Computed values

compound & space group & functional & remark & formation enthalpy [eV/atom] & measured \\
\hline
CoMnCr$_{4}$Se$_{8}$ & No. 216 & PBEsol & not the ground state & -0.37 & - \\
CsKLi$_{2}$Te$_{2}$ & No. 164 & r2SCAN-L & doubtful: the cell isn't fully relaxed & -1.16 & - \\
CaGa$_{6}$ & No. 123 & PBEsol & - & -0.27 & - \\
Al$_{4}$PAsSb$_{2}$ & No. 115 & SevenNet-l3i5 (machine-learned potential) & - & -0.32 & - \\
CsAuZnTe$_{2}$ & No. 67 & vdW-DF3-opt2 & - & -0.55 & - \\
CdHg$_{3}$STe$_{3}$ & No. 38 & HSE06 & - & -0.33 & - \\
Li$_{4}$BaSb$_{2}$ & No. 166 & vdW-DF-cx & doubtful: it includes the strain energy of another functional's geometry & -0.80 & - \\
TiMoGeSi$_{3}$ & No. 5 & AM05 & doubtful: it includes the strain energy of another functional's geometry & -0.56 & - \\
AlGa$_{3}$P$_{2}$Sb$_{2}$ & No. 5 & r²SCAN & - & -0.37 & - \\
In$_{3}$GaAlSb$_{5}$ & No. 8 & TM & doubtful: the cell isn't fully relaxed & -0.03 & - \\
Li$_{2}$Sc$_{2}$STe$_{3}$ & No. 5 & optB88-vdW & doubtful: it includes the strain energy of another functional's geometry & -1.24 & - \\
HfMoC$_{2}$ & No. 160 & PBEsol & - & -0.53 & - \\
FrPtCl$_{6}$ & No. 166 & r²SCAN & - & -0.94 & - \\
CaCdH2O2F2 & Pm & PBEsol & - & -2.12 & - \\
Sr2ZnTe2F2 & P-4m2 & HSE06 & - & -2.45 & - \\
WIr$_{3}$O$_{8}$ & No. 148 & PBEsol & - & -1.12 & - \\
Zr$_{3}$TiSe$_{8}$ & No. 8 & AM05 & doubtful: it includes the strain energy of another functional's geometry & -1.20 & - \\
VNbCN & No. 129 & HSE06 & doubtful: it includes the strain energy of another functional's geometry & -0.79 & - \\
NbRu$_{2}$In & No. 225 & r²SCAN & - & -0.37 & - \\
GePTe$_{3}$ & No. 148 & optB88-vdW & - & 0.09 & - \\
MgGa$_{2}$SiN$_{4}$ & No. 25 & r²SCAN & - & -0.89 & - \\
CrAu$_{5}$ & No. 47 & r2SCAN+rVV10 & - & -0.05 & - \\
Pt4ZnGe2 & P4/mmm & r²SCAN & - & -0.34 & - \\
RbAuTeSe$_{2}$ & No. 15 & LDA & doubtful: it includes the strain energy of another functional's geometry & -0.37 & - \\
Ru$_{4}$NiPd$_{3}$P$_{4}$ & No. 215 & PBEsol & - & -0.53 & - \\
Cd2Si2Bi3Sb & C2 & PBEsol+D3(BJ) & - & 0.27 & - \\
HfTi$_{5}$C$_{3}$N$_{3}$ & No. 99 & PBEsol & - & -1.41 & - \\
Pb$_{2}$HfZrO$_{6}$ & No. 146 & optB88-vdW & - & -2.78 & - \\
RbGaBrCl$_{2}$ & No. 1 & PBEsol & - & -1.47 & - \\
SiS2 & Fdd2 & LDA & doubtful: it includes the strain energy of another functional's geometry & -0.72 & SiS2 (Ibam): formation enthalpy = -250 kJ/mol, or -0.88 eV/atom (298 K, thermochemical tables) \\
Hf$_{3}$GeO$_{8}$ & No. 47 & PBEsol & - & -3.00 & - \\
Mo$_{2}$Si & No. 164 & vdW-DF2 & - & 0.19 & - \\